DFT results

1. PdBrF (space group P21): r2SCAN+rVV10 net moment 0.00 μB per atom
2. monoclinic Zn3Ga2Te2O12 (space group #5): r2SCAN density 5.79 g/cm³, energy above competing phases 46 meV/atom, cohesive energy 4.08 eV/atom
3. trigonal HfIr2Sn2Sb (space group #156): r2SCAN net moment 0.00 μB per atom
4. orthorhombic SrAl2UO6 (space group #31): r2SCAN (remark: the magnetic order is undecided) net moment 0.20 μB per atom
5. cubic Y3Tl (space group #221): r2SCAN largest atomic moment 0.43 μB, magnetisation 0.19 T, size of the spin polarisation at Fermi level 71 %, lead of parallel spins over the best other order 16 meV per magnetic atom
6. cubic MnVO3 (space group #204): r2SCAN energy of formation -2.35 eV per atom
7. orthorhombic U3Co2Si7 (space group #65): r2SCAN density 8.69 g/cm³, energy above competing phases -9 meV/atom, cohesive energy 5.38 eV/atom, states at Fermi level 0.52 per eV per atom
8. monoclinic Ca2RhNbO6 (space group #14), gap: HSE06, wavelength: 589, thickness: 500: r2SCAN with independent particles and HSE06's gap electronic permittivity by independent particles 6.25
9. I-type YbIr2Si2: r2SCAN volume 16.3 Å³ per atom
10. orthorhombic EuHfO3 (space group #62): the Hubbard-I limit (on PBEsol, with multiplets scaled to measurement) f ion's valence in the Hubbard-I limit 2
11. cubic K2MnPdF6 (space group #225): r2SCAN+U energy of formation -2.59 eV per atom
12. Pb5Bi2O8 (space group P4mm): r2SCAN+rVV10 volume 19.3 Å³ per atom
13. Li2MgSnSe4 (space group Pc): r2SCAN+rVV10 net moment 0.00 μB per atom
14. rhombohedral KAl(CO3)2 (space group #148): r2SCAN+rVV10 volume 11.2 Å³ per atom
15. rhombohedral Cu2MgO4 (space group #166): r2SCAN+rVV10 volume 9.7 Å³ per atom
16. rhombohedral MnMo2O7 (space group #148): r2SCAN+U net moment 0.00 μB per atom
17. triclinic K3HTeO5 (space group #1): HSE06 calculated least direct gap 4.61 eV
18. tetragonal Pt2ZnAl (space group #123): r2SCAN net moment 0.00 μB per atom
19. trigonal Na2Al2O(BO3)2 (space group #163): r2SCAN density 2.53 g/cm³, energy above competing phases 11 meV/atom, cohesive energy 5.97 eV/atom [experiment: density 2.532 g/cm³ (trigonal, powder, calculated from X-ray cell, X-ray Rietveld refinement)]
20. rhombohedral BaMnF6 (space group #166): PBE calculated least direct gap 2.68 eV
21. CdMn3O4 (space group R-3m), start: r²SCAN: spin-polarised G₀W₀@r2SCAN (with PBEsol+U's spin-orbit coupling added) band gap by G0W0 from r2SCAN with spin-orbit coupling 1.49 eV, splitting of the conduction edge between the spins by G0W0 from r2SCAN with spin-orbit coupling 0.00 eV, margin from the conduction edge up to the lowest empty d level by G0W0 from r2SCAN with spin-orbit coupling 3.05 eV
22. rhombohedral CoRuCl6 (space group #148): r2SCAN+U density 3.66 g/cm³, energy above competing phases 78 meV/atom
23. orthorhombic Ti3GaB2 (space group #47): PBE density 5.25 g/cm³, energy above competing phases 42 meV/atom, cohesive energy 5.85 eV/atom, states at Fermi level 0.43 per eV per atom
24. tetragonal ScTi5Te2 (space group #115): PBE calculated band gap 0.00 eV
25. orthorhombic Cs2Ag2CrS4 (space group #72), double counting: following, kelvin: 600: PBEsol+DMFT at 600 K with no U on the anions, paramagnetic paramagnet's largest lasting local moment along one axis by DMFT 2.1 μB, largest instantaneous local moment along one axis by DMFT 2.54 μB
26. orthorhombic KBiTi2O6 (space group #25): HSE06 calculated band gap 4.34 eV [experiment: K0.5Bi0.5TiO3 (alloy, P4mm): optical gap 3.01 eV (ceramic, direct-gap Tauc plot, UV-visible Tauc plot)]
27. rhombohedral AuTiS2 (space group #166): r2SCAN density 6.80 g/cm³, cohesive energy 4.57 eV/atom, states at Fermi level 0.405 per eV per atom
28. rhombohedral ordered SrTe0.5S0.5 (space group #166): r2SCAN density 4.30 g/cm³, energy above competing phases 42 meV/atom, cohesive energy 4.41 eV/atom
29. monoclinic Ni(OH)3·H2O (space group #7): r2SCAN largest atomic moment 0.91 μB, magnetisation 0.18 T, lead of parallel spins over the best other order 1 meV per magnetic atom
30. hexagonal ScPtIn (space group #189): r2SCAN shear modulus 36 GPa, Young's modulus 99 GPa
31. Cs2Nb3Tc3S6 (space group P-6): r2SCAN+rVV10 shear modulus 20 GPa, Young's modulus 51 GPa
32. monoclinic LaNiReO6 (space group #11): r2SCAN+U energy of formation -2.34 eV per atom